Compound, Space group, Case, Theory, Remark, Result, measured
SnLi4SiS6, "P1, No. 1", "under uniaxial strain of +4.5% in the [100] direction, other dimensions fixed", HSE06, -, "calculated smallest direct gap 3.500 eV; median energy of the optical transitions 7.838 eV; energy relative to the unstrained cell 8.411 meV/atom; uniaxial stress, positive in tension 2.945 GPa", -
ZnHF, "Pmn2_1, No. 31", -, GW (G₀W₀@PBE), -, calculated smallest direct gap 4.951 eV; median energy of the optical transitions 8.467 eV, -
B-Ta2O5, C2/c, -, HSE06, -, calculated smallest direct gap 4.854 eV, "Ta2O5 (Amm2): band gap 4.0 eV (powder, diffuse reflectance)"
K2CdGe, Cmcm, at 1 GPa, AM05, doubtful: the gap is so narrow that the bands may be crossed or inverted, calculated smallest direct gap 0.331 eV, -